Calculated properties

Crystal; Space group; System; Theory; Remark; Result; measured
BaSrMg2In6; C222, no. 21; -; hybrid DFT (HSE06); -; "transverse speed of sound in a polycrystal 2.280 km/s; elastic Debye temperature 244.4 K"; -
Ru3Cu8; C2/m, no. 12; Ag at the Ru position (Ag_Ru) (next to 11 Cu and 1 Ru), 1-in-9 replacement; optPBE-vdW; -; density of states within about 0.4 eV of the Fermi level 0.957 states/eV per atom; -
Pb4SnSe2Te3; Cm; (010) surface, 8.9 Å film; hybrid DFT (HSE06); -; ionization energy 4.9 eV; -
Y3AsS2; P-3m1, no. 164; (10-10) face, 10.2 Å thick layer; SOGGA; -; density of states within about 0.2 eV of the Fermi level 0.515 states/eV per atom; -
La2Au3AgAl4; P-4m2; -; MS-PBEl; -; density of states within about 0.4 eV of the Fermi level 0.526 states/eV per atom; -
ZnNbF6; P312; neutral F interstitial, 24-atom cell, from the pure elements; DFT (PBEsol); -; formation energy -3.5 eV; -
RuRhCo2Ni; Cm, no. 8; -; r²SCAN+rVV10; -; net magnetic moment 1.1 μB/atom; -
RbCrVCl6; P312, no. 149; (11-20) face, 9.3 Å thick layer; HSE12s; doubtful: the result may owe much to the strain of another method's geometry; calculated band gap 0.6 eV; -
RaAgSF; P4/nmm, no. 129; (100) face, 4.3 Å thick layer; hybrid DFT (HSE06); -; surface energy 0.5 J/m2; -
Ag8Cu; -; (001) film, about 11 Å thick ({311} on the underlying cubic axes), with Au for the outermost Ag; AM05; -; density of states within about 0.2 eV of the Fermi level 0.265 states/eV per atom; -
Ge8S3Se5; Pm; Sb substituting for S (site 2 of 3), 1 in 6; rVV10; doubtful; substitution energy 1.5 eV; -
NaLiZnO2; P3m1; In substituting for Zn, 1 in 9; hybrid DFT (HSE06); -; "calculated widest gap near the Fermi level 2.813 eV; calculated gap between filled and empty levels 0.000 eV"; -
TiMo3Se8; P-6m2, no. 187; I at the Se position (I_Se) (site 2 of 4), 1-in-24 replacement; HSE03; -; density of states within about 0.4 eV of the Fermi level 0.247 states/eV per atom; -
Sr4ZnIn; P4/mmm, no. 123; (110) face, 8.4 Å thick layer; DFT (r2SCAN); -; density of states within about 0.2 eV of the Fermi level 0.869 states/eV per atom; -
Pt2Pd8Sn; C2/m, no. 12; (001) face, 11.9 Å thick layer; r²SCAN+rVV10; -; work function 5.0 eV; -
MnCo2Al3; P4/mmm; (110) surface, 6.0 Å film; DFT (r2SCAN); -; calculated band gap 0.0 eV; -
Mn3Fe3Co5Si5; R3m, no. 160; -; hybrid DFT (HSE06); -; "density of states within about 0.4 eV of the Fermi level 0.226 states/eV per atom; spin polarisation near the Fermi level 31.30 %; largest spin moment on one atom 3.476 μB"; -
Cs2Hg2Br2I3Cl; Pm; -; DFT (PBEsol); -; highest zone-centre vibration of the computed cell 237.8 cm⁻¹; -
BaZn2Al; R3m, no. 160; (11-20) face, 8.7 Å thick layer; vdW-DF-cx; doubtful; density of states within about 0.2 eV of the Fermi level 0.627 states/eV per atom; -
Pd2Au3CuSn6; C2/m, no. 12; -; PET-OMat-S (machine-learned potential); -; formation energy -0.3 eV/atom; -
alpha-WP2; -; (100) face, 11.1 Å thick layer; DFT (r2SCAN); -; density of states within about 0.2 eV of the Fermi level 0.397 states/eV per atom; -
Al2O3; P63/mmc, no. 194; -; r²SCAN+D3(BJ); -; calculated band gap 5.3 eV; Al2O3 (R-3c): band gap = 9.0 eV
YZr2Co9; R3m, no. 160; neutral Zr vacancy (V_Zr) (16-fold site), periodic cell with 36 atoms; DFT (PBEsol); -; "density of states within about 0.4 eV of the Fermi level 1.328 states/eV per atom; spin polarisation near the Fermi level -44.70 %; net spin moment of the cell 27.84 μB; largest spin moment on one atom 1.365 μB"; -
Ni5Pd3Cu4Sn4; Pmmm, no. 47; -; r²SCAN+rVV10; -; "density of states within about 0.4 eV of the Fermi level 0.510 states/eV per atom; energy of mixing from Pd2CuSn and Ni2CuSn in the Pmmm structure 27.62 meV/atom"; -
CdAlSbSe; R3m; Sn substituting for Sb, 1 in 16; DD-RSH-CAM; doubtful: the k-mesh, or the interpolation on it, may be too coarse; "calculated widest gap near the Fermi level 0.717 eV; net spin moment of the cell 1 μB; largest spin moment on one atom 0.138 μB"; -
1T-TiSSe; -; -; rev-vdW-DF2; -; formation energy -1.3 eV/atom; -
Ba3SeO6; R-3, no. 148; Sr at the Ba position (Sr_Ba) (6-fold site), 1-in-9 replacement; DFT (r2SCAN); doubtful; substitution energy -0.7 eV; -
Ti2NbVO8; Immm, no. 71; Zr at the Ti position (Zr_Ti), 1-in-8 replacement; r²SCAN0; -; "calculated gap between filled and empty levels 3.442 eV; net spin moment of the cell 8 μB; largest spin moment on one atom 1.645 μB"; -
CsVCl6; F-43m; -; GW (G0W0 from r²SCAN); -; calculated smallest direct gap 3.598 eV; -
Y4Ru3Ni; -; (100) surface slab, approx. thickness: 7 Å, orientation: {110} (parent cubic basis), substitution: Pd for outermost Ni; DFT (r2SCAN); -; density of states within about 0.2 eV of the Fermi level 0.911 states/eV per atom; -
Y3Co2Sn3; C2/m, no. 12; (010) face, 10.8 Å thick layer; DFT (PBEsol); -; density of states within about 0.2 eV of the Fermi level 0.922 states/eV per atom; -
MgLa2Pd3As4; P-4m2, no. 115; Cd at the Mg position (Cd_Mg), 1-in-4 replacement; OFR2; -; density of states within about 0.4 eV of the Fermi level 0.349 states/eV per atom; -